First-principles data

Crystal  Space group  Case  Functional  Remark  Result  observed
Tl2Au2Se3S  Amm2  -  r2SCAN  -  lattice constant a 3.623 Å; lattice constant b 10.90 Å; lattice constant c 10.99 Å; density 8.197 g/cm³; mean distance to the nearest neighbour 2.683 Å; shortest distance from S to its first shell of neighbours 2.394 Å  -
Au3AsS4  Pmn21  -  HSE06  doubtful: it relaxed to a cell whose proportions differ from the given one's by over 8%  calculated smallest direct gap 0.589 eV; hole mass (harmonic mean over directions) 0.688 m_e  -
D022 NbNi$_3$  -  uniaxially strained by +1% along [110], zero transverse strain  r2SCAN  without LO-TO splitting  highest zone-center phonon frequency 243 cm⁻¹  -
AgAs$_3$O$_6$  #10  -  AM05  -  density of states within about 0.2 eV of the Fermi level 0.331 states/eV per atom  -
CuAgCd$_2$Ga$_2$Se$_6$  #1  -  B3LYP  -  calculated band gap 1.00 eV  -
h-BN  P63/mmc  -  HSE06  doubtful: the step to a band edge, which was taken from another method's bands, may not hold here  calculated smallest direct gap 6.028 eV  BN (hexagonal (h-BN), P63/mmc): smallest direct gap 6.45 eV (film, doped, 300 K, photocurrent excitation spectroscopy)
Al$_3$Ga$_2$PAs$_4$  #44  0.5 GPa  r2SCAN  -  volume 22.2 Å³ per atom  -
WFe$_5$  #189  -  PBEsol  -  density 11.82 g/cm³; mean distance to the nearest neighbour 2.438 Å; lattice constant a 4.356 Å; lattice constant c 3.959 Å; mean distance from the Fe site to its 12 nearest neighbours 2.481 Å  -